1. FeRh2Al8 [Immm], (001) surface, 16.0 Å film: MACE-MPA-0 (machine-learned potential) (remark: not the ground state) surface energy γ 1.46 J/m2
2. CdZn3O4 [Pm], Cu substituting for Cd (site 2 of 2), 1 in 4: r²SCAN total spin magnetic moment of the cell 1 μB, maximum local spin moment 0.654 μB
3. Hf2GaN [P63/mmc], (10-10) surface, 13.8 Å film: HSE06 (remark: doubtful: it includes the strain energy of another functional's geometry) surface energy γ 2.52 J/m2
4. Ba2Ti2Fe2As4O [Fmmm], P substituting for As (next to 4 Ti), 1 in 12: PBEsol substitution energy -0.17 eV
5. cubic TaW2Mo [Fm-3m], V_Mo[0] defect, supercell size: 32 atoms: BEEF-vdW density of states within about 0.4 eV of the Fermi energy 0.600 states/eV per atom
6. monoclinic Sc2Se3 [P21/m], (010) surface plane, 5.7 Å slab: HSE03 IP 5.81 eV
7. RbLaSiC4N8 [I-4], neutral N vacancy (2-fold site), 30-atom cell: HSE06 calculated widest band gap in the vicinity of the Fermi level 3.180 eV, calculated highest occupied to lowest unoccupied eigenvalue gap 1.538 eV, total spin magnetic moment of the cell 1 μB, maximum local spin moment 0.198 μB
8. ScPd5Ag2, film, in (100) orientation,, approximately 8 Å in thickness, {110}-oriented with respect to the parent tetragonal axes: r²SCAN WF 4.49 eV
9. Au4Al [I4/m], (110) surface, 10.2 Å film: PBEsol (remark: doubtful) density of states within about 0.2 eV of the Fermi energy 0.262 states/eV per atom
10. orthorhombic ZnInNO [Pca21], (100) surface plane, 5.9 Å slab: SOGGA (remark: doubtful: it includes the strain energy of another functional's geometry) surface energy γ 1.06 J/m2
11. CoIn [P6/mmm], (10-11) surface, 10.4 Å film: r2SCAN+rVV10 (remark: doubtful: it includes the strain energy of another functional's geometry) surface energy γ 1.56 J/m2
12. tetragonal La2O [P4/mmm], (110) surface plane, 12.8 Å slab: r²SCAN surface energy γ 0.69 J/m2
13. ZrNiSi [Imm2], neutral C interstitial, 24-atom cell, from the pure elements: r²SCAN formation enthalpy 0.63 eV
14. trigonal LaY2Ga6 [P-31m]: HSE12s density of states within about 0.4 eV of the Fermi energy 0.360 states/eV per atom
15. tetragonal Mg2ScZn [I4/mmm], (100) surface plane, 4.5 Å slab: HSE06 WF 3.61 eV
16. orthorhombic ordered Rb2Al2.5In0.5 [Imm2]: MACE-MPA-0 (machine-learned potential) highest Gamma-point phonon wavenumber of the calculated cell 297.3 1/cm
17. orthorhombic Al4CO4 [Cmc21], Pb_Al defect (site 3 of 3), x_Pb = 12.5%: r2SCAN+SOC total spin magnetic moment of the cell 0.992 μB, maximum local spin moment 0.282 μB, largest absolute orbital contribution to an atom's magnetic moment 0.003 μB
18. Sc3RuCo2Sn3 [P-62m]: PBEsol elastic constant C13 91.93 GPa, elastic constant C33 147.0 GPa, elastic constant C44 70.93 GPa, ν_H 0.318, aggregate compressional wave velocity V_P 5.106 km/s, polycrystalline shear wave velocity 2.640 km/s
19. orthorhombic C2N2H5Cl [Cmc21], isolated sheet, 2L: r2SCAN+D3(BJ) cleavage energy E_cl 0.32 J/m2
20. tetragonal Hf3VIr12 [P4/mmm]: r²SCAN lattice parameter along the a axis 3.907 angstrom, cell length c 15.66 angstrom
21. rhombohedral Cr4SbSe8 [R-3m], Te_Se defect (3-fold site), 1-in-16 replacement: r²SCAN density of states within about 0.4 eV of the Fermi energy 0.331 states/eV per atom, spin polarization around the Fermi energy 73.94 %, total spin magnetic moment of the cell 22.21 μB, maximum local spin moment 3.296 μB
22. hexagonal ZrCu3 [P63/mmc], (10-10) surface plane, 9.7 Å slab: HISS WF 3.69 eV
23. RuSeTe [P213], (001) surface, 9.2 Å film: HSE06 IP 5.30 eV
24. rhombohedral Fr2HCl [R-3m], Ba_Fr defect, 1-in-14 replacement: HSE06 (remark: doubtful) total spin magnetic moment of the cell 1 μB
25. tetragonal Pt4AuCu [P4/mmm], (110) surface plane, 9.8 Å slab: r²SCAN surface energy γ 1.86 J/m2
26. ordered Mg0.2Cd0.8O, film, in (001) orientation,, ca. 9 Å thick, outermost cadmium exchanged for calcium: HSE06 calculated lowest direct bandgap 3.178 eV
27. Y2ZnIn [Fm-3m]: PBEsol density of states within about 0.2 eV of the Fermi energy 0.735 states/eV per atom, Fermi velocity averaged over the Fermi surface 3.113 10⁵ m/s
28. trigonal YSc2Al3N6 [P-3m1], Al_Y[0] defect, 48-site supercell, all Δμ = 0 relative to the elemental phases: PBEsol formation enthalpy 1.01 eV
29. CsRbGeCl3Br [Amm2]: r²SCAN (remark: doubtful) hole conductivity effective mass (directional harmonic mean) 0.221 mₑ
30. AuOCl [R-3]: r2SCANh calculated widest band gap in the vicinity of the Fermi level 2.009 eV, calculated highest occupied to lowest unoccupied eigenvalue gap 2.009 eV
31. CsCl-type CaHg: PBEsol density of states within about 0.2 eV of the Fermi energy 0.588 states/eV per atom, Fermi velocity averaged over the Fermi surface 7.588 10⁵ m/s
32. wurtzite CdTe [P63mc]: r²SCAN calculated widest band gap in the vicinity of the Fermi level 1.201 eV, calculated highest occupied to lowest unoccupied eigenvalue gap 1.201 eV; vs experiment: CdTe (P63mc): band gap 1.47 eV (film, UV-Vis absorption)